Simulation summary

TlAgTe2 (space group I-4m2, No. 119) by revTPSS -> cell parameter a 3.380 Å, c-axis length 19.642 Å [experiment: a = 3.92, c = 15.22 Å (298 K)]
B2 ScIr (space group Pm-3m) by r2SCAN+D3 -> cell parameter a 3.196 Å [experiment: a = 3.206 Å]
orthorhombic perovskite neodymium scandate by HSE06+D3 -> cell parameter a 5.744 Å, unit-cell edge length b 7.932 Å, c-axis length 5.525 Å [experiment: a = 5.776, b = 8.003, c = 5.576 Å (orthorhombic perovskite, Pnma setting, powder X-ray diffraction, on the paper's own axes)]
Cs2SnP2Se6 (space group P21/c, No. 14) by vdW-DF-cx -> cell parameter a 10.118 Å, unit-cell edge length b 13.026 Å, c-axis length 10.777 Å, lattice angle β 94.26 °
BaB6 (barium hexaboride) (space group Pm-3m, No. 221) by HSEsol -> cell parameter a 4.237 Å [experiment: a = 4.269 Å (simple cubic CsCl structure)]
rock-salt RbBr (space group Fm-3m) by HSEsol -> cell parameter a 6.843 Å [experiment: a = 6.889 Å (fcc, 298 K)]
PtHg2 (space group P4/mmm) by MS2 -> cell parameter a 4.716 Å, c-axis length 2.922 Å [experiment: a = 4.68, c = 2.91 Å]
PbCrO4 (lead chromate) (space group P21/c, No. 14) by DFT-PBE -> cell parameter a 6.914 Å, unit-cell edge length b 7.640 Å, c-axis length 8.833 Å, lattice angle β 126.58 ° [experiment: b = 7.41, c = 6.779 Å (monazite-type monoclinic, 300 K, P21/n setting, powder XRD, on the paper's own axes)]
K2EuGeSe5 (space group P21/c) by DFT-r2SCAN -> cell parameter a 11.826 Å, unit-cell edge length b 10.000 Å, c-axis length 8.894 Å, lattice angle β 90.51 °
bcc tungsten by revPBE -> cell parameter a 3.193 Å [experiment: a = 3.165 Å (powder, X-ray diffraction standard value)]
cubic magnesium silicide by DFT-PBE -> cell parameter a 6.364 Å [experiment: a = 6.351 Å (CaF2 type, 300 K)]
B2 TiOs by revPBE+D3 -> cell parameter a 3.049 Å [experiment: a = 3.077 Å (B2)]
LiZnP (lithium zinc phosphide) (space group F-43m, No. 216) by DFT (LDA) -> cell parameter a 5.599 Å [experiment: a = 5.755 Å (MgAgAs type)]
wurtzstannite copper cadmium germanium sulfide by MS2 -> cell parameter a 7.691 Å, unit-cell edge length b 6.526 Å, c-axis length 6.288 Å [experiment: a = 7.692, b = 6.555, c = 6.299 Å (diffraction, on the paper's own axes)]
tetradymite-type Sb2Te2Se by RPBE (remark: it relaxed far from the starting structure) -> cell parameter a 4.281 Å, c-axis length 38.180 Å [experiment: a = 4.178, c = 29.896 Å (rhombohedral tetradymite, 300 K, hexagonal setting, powder XRD)]
Re3B (space group Cmcm) by vdW-DF3-opt2 -> cell parameter a 2.894 Å, unit-cell edge length b 9.373 Å, c-axis length 7.306 Å [experiment: a = 2.89, b = 9.313, c = 7.258 Å (diffraction, on the paper's own axes)]